Computed values

[r2SCAN] Lu₂Au₂Sn (space group P4/mbm, #127): D_calc = 12.91 g cm⁻³, E_compound − E_competing phases = 43 meV atom⁻¹, cohesive energy = 4.61 eV per atom, DOS at EF = 0.29 per eV per atom
[r2SCAN+rVV10] Th2In (space group I4/mcm), (111) surface: γ_surf = 1.38 J/m²
[r2SCAN] antiferrodistortive SrTiO₃, neutral vacant Ti site: ΔM_tot per vacancy = 0.00 μ_B
[r2SCAN] Sc₂TiIr₅B₂ (space group P4/mbm, #127): Wulff shape elongation = 1, flatness of the equilibrium crystal shape = 1.131, Wulff area fraction of the main facet family = 45 %, average surface energy γ_avg of the Wulff particle = 2.42 J/m², ΔEf (5 nm particle) = -0.717 eV per atom, sphericity Ψ of the equilibrium particle shape = 0.96
[r2SCAN] BiBe₂₆Se₂₇ (space group F4̄3m, #216): calculated band gap Eg = 0.00 eV
[r2SCAN] NiRh3B3 (space group R-3): surface energy of the most stable facet and termination in the B-rich limit = 1.76 J/m², work function of the most stable termination of the lowest-energy surface in the B-rich limit = 4.98 eV
[r2SCAN] Gd₂AuGe (space group Amm2, #38): largest atom-resolved magnetic moment = 7.14 μ_B, magnetization = 1.76 T, absolute spin polarisation at the Fermi level = 59 %, energy of the lowest non-ferromagnetic order relative to the ferromagnetic state = 7 meV per magnetic atom
[r2SCAN] NdCuIn (space group P6̄2m, #189): ΔEf = -0.46 eV per atom
[r2SCAN] Sr₅Bi₃(112̄2) surface (space group P6₃/mcm, #193): WF = 2.88 eV
[r2SCAN] La₂Rh₂Zn₁₅ (space group R3̄m, #166): D_calc = 7.90 g cm⁻³, E_compound − E_competing phases = 26 meV atom⁻¹, cohesive energy = 2.50 eV per atom, DOS at EF = 0.35 per eV per atom
[r2SCAN+rVV10] Ge₂Cl₃F (space group P1̄, #2): volume per atom = 25.5 A^3/atom
[r2SCAN] Hf2ZrAlN (space group Cmcm): ΔEf = -1.06 eV per atom
[r2SCAN] TiNbB₃(010) surface (space group Cmcm, #63): WF = 4.19 eV
[HSE06] SrB₄O₇ (space group Pmn2₁, #31): calculated band gap Eg = 9.18 eV; vs observed: optical gap = 10.33 eV (orthorhombic Pmn21, optical absorption edge)
[r2SCAN] ScRh₄In₃ (space group Im3̄m, #229): rigidity modulus = 39 GPa, Young's modulus = 110 GPa
[r2SCAN] Sc₂InSn₃ (space group I4₁/amd, #141): rigidity modulus = 42 GPa, Young's modulus = 105 GPa